{"compound": "Ag", "space_group": "#10", "system": "spin polarisation off", "method": "r2SCAN+rVV10", "volumetric mass density [g/cm^3]": 9.76, "cohesive energy [eV atom⁻¹]": 3.09, "DOS(EF) [per eV per atom]": 0.26, "experimental value": "Ag (Fm-3m): density = 10.5 g/cm³ (bulk), cohesive energy = 284.9 kJ/mol (heat of sublimation)"}
{"compound": "ZrNbMn2FeSi", "space_group": "Cmc21", "method": "r²SCAN", "volumetric mass density [g/cm^3]": 7.32, "energy relative to competing phases [meV atom⁻¹]": 57, "cohesive energy [eV atom⁻¹]": 5.02, "DOS(EF) [per eV per atom]": 0.71}
{"compound": "Er₄Mg₃Si₂", "space_group": "#65", "method": "r²SCAN", "bulk modulus B [GPa]": 59}
{"compound": "Lu2CoRuGa2", "space_group": "Pmc21", "method": "r²SCAN", "volumetric mass density [g/cm^3]": 10.21, "energy relative to competing phases [meV atom⁻¹]": 30, "cohesive energy [eV atom⁻¹]": 4.76, "DOS(EF) [per eV per atom]": 0.70}
{"compound": "AlCl₆Ir", "space_group": "#43", "method": "r2SCAN+rVV10", "mean atomic volume [Å³/atom]": 21.9}
{"compound": "3C-CSi", "space_group": "#216", "method": "HSE06", "formation energy [eV atom⁻¹]": -0.28, "experimental value": "formation enthalpy = -73.1 kJ/mol (give or take 0.033, at 298 K)"}
{"compound": "HoLiSn₂Te₄", "space_group": "#65", "method": "r²SCAN", "remark": "4f moments left out", "net magnetization [μB per atom]": 0.00}
{"compound": "AgIrO₃", "space_group": "#227", "method": "r²SCAN", "formation energy [eV atom⁻¹]": -0.61}
{"compound": "Ag12Ti5SnS18", "space_group": "C2221", "system": "Cl on S's site", "method": "derived from HSE06, and from the study of a defect (r2SCAN+rVV10, against HSE06's band edges, with one trapped carrier's self-interaction removed)", "ionised-donor formation energy ΔEf at the CB minimum [eV]": 0.83}
{"compound": "Mg₃Ni₂Ti", "space_group": "#227", "method": "r²SCAN", "volumetric mass density [g/cm^3]": 4.09, "energy relative to competing phases [meV atom⁻¹]": -27, "cohesive energy [eV atom⁻¹]": 3.44, "DOS(EF) [per eV per atom]": 0.43}
{"compound": "kesterite Cu₂Se₄SiZn", "method": "r²SCAN", "mean atomic volume [Å³/atom]": 21.1}
{"compound": "ordered TiGe₁.₅Si₀.₅", "space_group": "#20", "method": "r²SCAN", "mean atomic volume [Å³/atom]": 15.3}
{"compound": "Al₇Be₂CsO₁₈V₂", "space_group": "#166", "method": "r²SCAN", "formation energy [eV atom⁻¹]": -3.01}
{"compound": "Nb₆O", "space_group": "#12", "system": "(131)-oriented surface", "method": "r²SCAN", "surface energy per unit area [J/m^2]": 2.23}
{"compound": "Ni₂O₁₂Th₇", "space_group": "#164", "method": "r²SCAN", "mean atomic volume [Å³/atom]": 15.2}
{"compound": "AsSY", "space_group": "#64", "system": "(001)-oriented surface", "method": "r²SCAN", "workfunction [eV]": 5.30}
{"compound": "CoIr₅Ni₂", "space_group": "#115", "method": "r²SCAN", "volumetric mass density [g/cm^3]": 18.16, "energy relative to competing phases [meV atom⁻¹]": 45, "cohesive energy [eV atom⁻¹]": 6.17, "DOS(EF) [per eV per atom]": 1.07}
{"compound": "Al₂BRu₂Y", "space_group": "#123", "method": "r²SCAN", "net magnetization [μB per atom]": 0.00}
{"compound": "AlKO₄Te", "space_group": "#36", "system": "neutral missing oxygen atom", "method": "r²SCAN", "vacancy-induced change in total magnetic moment [μB]": 0.00}
{"compound": "FTeY", "space_group": "#187", "method": "r2SCAN+rVV10", "mean atomic volume [Å³/atom]": 20.9}
{"compound": "BaCu13", "space_group": "Fm-3c", "method": "r²SCAN", "formation energy [eV atom⁻¹]": -0.01}
{"compound": "Ba₂CeN₆Ti₂Y", "space_group": "#9", "method": "r²SCAN", "volumetric mass density [g/cm^3]": 5.64, "energy relative to competing phases [meV atom⁻¹]": 56, "cohesive energy [eV atom⁻¹]": 5.76}
{"compound": "BeCdTe₂", "space_group": "#33", "method": "r²SCAN", "rigidity modulus [GPa]": 24, "tensile modulus [GPa]": 62}
{"compound": "C₅Sc₈", "space_group": "#12", "system": "(11-1)-oriented surface", "method": "r²SCAN", "surface energy per unit area [J/m^2]": 1.31}